Computed values

r2SCAN run on lithium cobalt aluminum oxide (Li₄CoAl₃O₈) (R3̄m, #166) (remark: without LO-TO splitting) finished: highest-frequency Γ mode without LO–TO splitting = 713 1/cm
r²SCAN+rVV10 run on HgC₂N₂O₂ (R3̄m, #166) (remark: without LO-TO splitting) finished: highest-frequency Γ mode without LO–TO splitting = 2314 1/cm
r2SCAN run on Er₂BaSi₃O₁₀ (P2₁/m, #11) (remark: without LO-TO splitting) finished: highest-frequency Γ mode without LO–TO splitting = 1070 1/cm
r²SCAN+rVV10 run on ordered K₀.₅Na₀.₅AlTe₂ (I4̄, #82) (remark: without LO-TO splitting) finished: highest-frequency Γ mode without LO–TO splitting = 337 1/cm
r²SCAN+rVV10 run on tetragonal AgI (P4/nmm, #129) (remark: without LO-TO splitting) finished: highest-frequency Γ mode without LO–TO splitting = 124 1/cm [experiment: AgI (P63mc): highest zone-centre phonon 112 cm⁻¹ (nanostructure, Raman scattering)]
r2SCAN run on lanthanum aluminum oxide (LaAlO₃) (Imma, #74) (remark: without LO-TO splitting) finished: highest-frequency Γ mode without LO–TO splitting = 767 1/cm
r2SCAN run on spinel In₂MgS₄ (remark: without LO-TO splitting) finished: highest-frequency Γ mode without LO–TO splitting = 354 1/cm
r²SCAN+rVV10 run on Al₂BaTeBr₆ (P1, #1) (remark: without LO-TO splitting) finished: highest-frequency Γ mode without LO–TO splitting = 406 1/cm
HSE06 run on olivine Mg₂GeO₄ (remark: without LO-TO splitting) finished: highest-frequency Γ mode without LO–TO splitting = 811 1/cm [experiment: Mg2GeO4 (Fd-3m): highest zone-centre phonon 777 cm⁻¹ (powder, Raman)]
HSE06 run on TeO2 (Fdd2) (remark: without LO-TO splitting) finished: highest-frequency Γ mode without LO–TO splitting = 789 1/cm [experiment: TeO2 (P41212): highest zone-centre phonon 786 cm⁻¹ (at 85 K, by Raman scattering, on a single crystal)]
r²SCAN+rVV10 run on PtPdGe₂Se₂ (P2₁, #4) (remark: without LO-TO splitting) finished: highest-frequency Γ mode without LO–TO splitting = 259 1/cm
r²SCAN+rVV10 run on Ge2TeI2 (R-3m) (remark: without LO-TO splitting) finished: highest-frequency Γ mode without LO–TO splitting = 178 1/cm
r2SCAN run on hexagonal BiPO₄ (P3₁21, #152) (remark: without LO-TO splitting) finished: highest-frequency Γ mode without LO–TO splitting = 1073 1/cm [experiment: BiPO4 (P21/c): highest zone-centre phonon 1076 cm⁻¹ (FTIR of powder)]
r²SCAN+D4 run on LiAlC₂N₄ (Pbcn, #60) (remark: without LO-TO splitting) finished: highest-frequency Γ mode without LO–TO splitting = 2327 1/cm
HSE06 run on cubic perovskite MgNaF₃ (remark: without LO-TO splitting) finished: highest-frequency Γ mode without LO–TO splitting = 534 1/cm
r²SCAN+rVV10 run on Pb₇GeS₈ (P2₁3, #198) (remark: without LO-TO splitting) finished: highest-frequency Γ mode without LO–TO splitting = 288 1/cm